Simulation summary

Task: estimate the PBEsol result for SrAuSb [P-6m2] (-0.8% uniaxial strain along [11-20]).
Answer: volume 27.3 Å³/atom
Experiment gives unstrained SrAuSb (P63/mmc) a volume of 27.40 Å³/atom (diffraction).

Task: estimate the PBEsol result for BaS2 [I4/mcm].
Answer: volume 26.6 Å³/atom
Experimentally, BaS2 (C2/c) has a volume of 29.04 Å³/atom (diffraction).

Task: estimate the r2SCAN+D4 result for tetragonal Ba<sub>2</sub>Sr<sub>2</sub>InGa<sub>3</sub>Al<sub>4</sub> [I4mm, #107].
Answer: volume 27.1 Å³/atom

Task: estimate the rMS-RPBEl result for tetragonal LiCa<sub>2</sub>AsO [P4/mmm, #123].
Answer: volume 18.7 Å³/atom

Q: What does HSE06 give for tetragonal Co<sub>2</sub>NbSi<sub>2</sub> [I4/mmm, #139]?
A: The volume is 12.4 Å³/atom.

Q: What does MACE-MPA-0 (machine-learned potential) give for CsGeTeS2 [P1]?
A: The volume is 37.9 Å³/atom.

Q: What does PBEsol give for trigonal Al<sub>2</sub>AsSb [P3m1, #156] (+1% isotropic strain within the (0001) plane)?
A: The volume is 26.3 Å³/atom.

Q: What does PET-OMat-S (machine-learned potential) give for monoclinic SnGeO<sub>2</sub> [P2<sub>1</sub>, #4]?
A: The volume is 17.1 Å³/atom.

Q: What does LDA give for tetragonal divanadium hydride (V<sub>2</sub>H) [I4<sub>1</sub>/amd, #141]?
A: The volume is 9.1 Å³/atom.

Q: What does HSE06 give for V3Cu2 [I4/mmm] (at 4 GPa)?
A: The volume is 12.3 Å³/atom.

Task: estimate the PET-OMAD-S+D3(BJ) (machine-learned potential) result for monoclinic BiSb<sub>3</sub>S<sub>6</sub> [Cm, #8].
Answer: volume 23.1 Å³/atom

Q: What does r2SCAN give for LaGdGa2Al6 [Amm2]?
A: The volume is 20.1 Å³/atom.

Q: What does HSE06+D3(BJ) give for hexagonal LaHCl<sub>2</sub> [P6<sub>3</sub>/mmc, #194]?
A: The volume is 21.6 Å³/atom.

Q: What does HSE06 give for orthorhombic Cu<sub>2</sub>CdPbSe<sub>2</sub>Te<sub>2</sub> [Fmm2, #42] (under 2 GPa pressure)?
A: The volume is 27.3 Å³/atom.

Q: What does r2SCAN give for YScCdAg [F-43m]?
A: The volume is 23.0 Å³/atom.

Q: What does BEEF-vdW give for tetragonal Mn<sub>2</sub>FeIn [P4/mmm, #123] (remark: doubtful: it relaxed to a cell whose proportions differ from the given one's by over 8%)?
A: The volume is 15.3 Å³/atom.